Simulation summary

r2SCAN meta-GGA run on Sn4CuP3 (P-6m2), under 1 GPa finished: theoretical VBM–CBM gap = 0.00 eV
GW (G0W0@PBE) run on cubic perovskite sodium tantalate, uniaxial ε_[001] = +3%, ε⊥ = 0 finished: theoretical VBM–CBM gap = 3.27 eV; vs expt.: unstrained NaTaO3 (perovskite, Pnma): band gap = 4.0 eV (powder, solid-state synthesis at 850 °C)
HSE06@PBE run on ordered In0.25Al0.75As0.25P0.75 (Cm) finished: theoretical VBM–CBM gap = 2.18 eV
PBEsol+D3(BJ) run on Mg2SnSiN4 (I-4), at 2 GPa finished: theoretical VBM–CBM gap = 2.32 eV
DFT (PBEsol) run on SrSn2Si2 (P-3m1), +2.25% uniaxial strain along [0001] finished: theoretical VBM–CBM gap = 0.00 eV
HSE06@PBE run on YNbO4 (yttrium niobate) (P-4m2), under 3 GPa finished: theoretical VBM–CBM gap = 3.79 eV; vs expt.: YNbO4 (C2/c) at ambient pressure: band gap = 4.4 eV (transmittance)
GW (G0W0@PBE) run on rutile SnO2 (P42/mnm) finished: theoretical VBM–CBM gap = 2.47 eV; vs expt.: band gap = 3.5 eV (approximate)
DFT (PBE) run on Ti4ZnGeC2 (P-6m2), +2% biaxial strain in the (10-10) plane finished: theoretical VBM–CBM gap = 0.00 eV
r2SCAN meta-GGA run on SnGe2S3 (I4/mmm) (remark: doubtful: so small a gap may close between the k-points) finished: theoretical VBM–CBM gap = 0.05 eV
r2SCAN meta-GGA run on Al4NPAs2 (Cm), (001) in-plane biaxial strain of +3% finished: theoretical VBM–CBM gap = 0.17 eV
PW91 run on hcp Cd (P63/mmc), at 1.5 GPa finished: theoretical VBM–CBM gap = 0.00 eV; vs expt.: Cd (P63/mmc) at ambient pressure: band gap = 0 eV (a metal, no gap)
vdW-DF-cx run on Sc2Ge2Te5 (P-3m1) finished: theoretical VBM–CBM gap = 0.64 eV